Calculated properties

- NaLiMgTe2 (I-4m2): GW (G0W0@HSE06) calculated smallest direct gap 3.438 eV
- Li2TiF6 (P-31m): M05-2X calculated smallest direct gap 11.13 eV
- ZrSnSSe3 (P3m1), at 1.5 GPa: LDA calculated smallest direct gap 0.848 eV
- Sn6STe5 (C2/m): optB88-vdW calculated smallest direct gap 0.211 eV
- RbLiCd3O4 (Cm), +0.5% uniaxial strain along [010]: HSE calculated smallest direct gap 2.085 eV, E(ε) − E(0) 0.091 meV atom⁻¹, uniaxial stress (tension positive) 0.356 GPa
- B4P3Sb (Amm2): PBE0 calculated smallest direct gap 1.976 eV
- AlBN2 (P-4m2), at 10 GPa: LDA calculated smallest direct gap 3.001 eV
- Rb2PdTe2 (Immm): r2SCANh calculated smallest direct gap 1.999 eV
- ordered Ge0.75Si0.25 (R3m): GGA-PBEsol calculated smallest direct gap 0.350 eV
- TiSnS4 (P3m1), -3% biaxial strain in the (0001) plane, other dimensions held: LDA (remark: doubtful: the gap is so narrow that the bands may be crossed or inverted) calculated smallest direct gap 0.386 eV
- Ti3S5Se (R3): HSE06+D3(BJ) calculated smallest direct gap 0.936 eV, GH 40.17 GPa, E_VRH 95.19 GPa, elastic modulus C11 165.5 GPa, elastic modulus C12 31.34 GPa, elastic modulus C13 11.70 GPa
- GaBP2 (P-4m2), at 2 GPa: HSE calculated smallest direct gap 1.415 eV
- LiScSe2 (P-3m1), on the lattice of LiScS2: GGA-PBEsol calculated smallest direct gap 1.446 eV
- KAlSeTe (I212121), on the lattice of AgAlSeTe: GGA-PBEsol calculated smallest direct gap 1.770 eV
- HgZnSSe (R3m), -0.5% biaxial strain in the (0001) plane: r2SCANh calculated smallest direct gap 0.661 eV, E(ε) − E(0) 0.387 meV atom⁻¹, mean in-plane stress (negative in compression) -0.514 GPa
- InAl3P2Sb2 (Cm), -1% biaxial strain in the (001) plane: vdW-DF3-opt2 calculated smallest direct gap 1.032 eV
- InGa4P2As3 (R3m): HSE12 calculated smallest direct gap 1.689 eV
- Li2AlIrO4 (P2/m), -1% biaxial strain in the (100) plane: DSH calculated smallest direct gap 5.248 eV
- Li2BiSbSe4 (P2/m), on the lattice of Li2BiSbS4: HSE calculated smallest direct gap 1.091 eV
- Au3TaSe4 (P-43m): GW (G0W0@r2SCAN) calculated smallest direct gap 1.523 eV
- iron trialuminide (P42/mnm): HSE calculated smallest direct gap 1.361 eV
- MgInAlO4 (R3m), -1% uniaxial strain along [0001]: HSE calculated smallest direct gap 4.568 eV
- MgHg2ZnTe4 (P3m1): r2SCAN0 calculated smallest direct gap 1.753 eV
- SrZn2O3 (Immm), -3% biaxial strain in the (001) plane: GGA-PBEsol calculated smallest direct gap 1.935 eV
- ordered Cd0.625Hg0.375S (P3m1): vdW-DF3-opt2 calculated smallest direct gap 0.164 eV
- B4PAsSb2 (R3m): HISS calculated smallest direct gap 2.091 eV
- YAlN2 (P3m1): LDA calculated smallest direct gap 2.426 eV
- ordered Ga0.4Al0.6N (Imm2), at 10 GPa: M06-SX calculated smallest direct gap 4.961 eV; vs experimental value: Ga0.4Al0.6N (alloy, wurtzite, P63mc): band gap = 4.72 eV (film, 295 K, optical transmission)
- LaSeO3F (P-1): HSE calculated smallest direct gap 5.792 eV
- Hf2N2O (I4/mmm): LDA calculated smallest direct gap 2.094 eV
- YFI2 (P63/mmc): LDA (VWN) calculated smallest direct gap 2.461 eV
- MgHgZn2S4 (R3m), +2.4% biaxial strain in the (0001) plane, other dimensions held: DD-RSH-CAM calculated smallest direct gap 2.372 eV